Crystal	Space group	Case	Theory	Remark	Result	measured
SnSi3C2Ge2	Pmm2, No. 25	uniaxial [010] strain of +1.5%	LDA	-	density of states within about 0.2 eV of the Fermi energy 0.225 states/eV per atom	-
Nb3Mo	Fm-3m, No. 225	-	MACE-MPA-0 (machine-learned potential)	-	volume 17.5 Å³ per atom	-
ottemannite Sn2S3	Pnma	+2% biaxial strain in the (010) plane	HSEsol	-	calculated electronic band gap 1.22 eV	unstrained Sn2S3 (Pnma): band gap = 1.1 eV (single crystal, XPS and inverse photoemission)
CSi7	Amm2, No. 38	-	PET-OMat-S (machine-learned potential)	-	volume 17.6 Å³ per atom	-
MnFePtPd	Pmmm	-	PBE	-	largest on-site spin moment 3.349 μB	-
YInN2	P-3m1, No. 164	-	PBE	doubtful: it includes the strain energy of another functional's geometry	formation energy -0.70 eV per atom	-
W3MoS2Se6	P3m1, No. 156	uniaxial [11-20] strain of +2.4%	PBE+D3(BJ)	doubtful	me* 0.57 m0	-
Cr2TaNbO8	Imm2, No. 44	-	SCAN	doubtful: it includes the strain energy of another functional's geometry	formation energy -2.81 eV per atom	-
La4LuSc3O12	P-1	+4.5% shear strain between [010] and [100]	r2SCAN	-	average nearest-neighbor distance 2.162 angstrom; minimum distance from Sc to its nearest neighbors 2.058 angstrom; first-shell Sc bond distance (max.) 2.175 angstrom	-
rock-salt TiC	-	-	PBE	-	volume 10.2 Å³ per atom	volume = 10.13 Å³/atom (diffraction)
TaVN2	P-6	+1.5% uniaxial strain along [1-100]	WC	-	density of states within about 0.4 eV of the Fermi energy 0.328 states/eV per atom	-
rock-salt PbTe	Fm-3m, No. 225	(001) plane strained biaxially by -2%	SevenNet-0 (machine-learned potential)	-	volume 34.1 Å³ per atom	unstrained PbTe (Fm-3m): volume = 33.36 Å³/atom (120 K, diffraction)
LiCo6In3Sb3	P-6m2	-	r2SCAN	-	density of states within about 0.4 eV of the Fermi energy 0.673 states/eV per atom	-
TaWC2	P4/mmm, No. 123	(001) plane strained biaxially by +0.75%	PBEsol	without LO-TO splitting	ω_max(Γ) 630 1/cm	-
β-Ti	-	at 2 gigapascals	PBE	-	volume 16.8 Å³ per atom	Ti (Im-3m) at ambient pressure: volume = 17.68 Å³/atom (298 K, diffraction)
InAgSe	P4/mmm, No. 123	at 15 gigapascals	PET-MAD-S 1.6 (machine-learned potential)	-	volume 22.2 Å³ per atom	-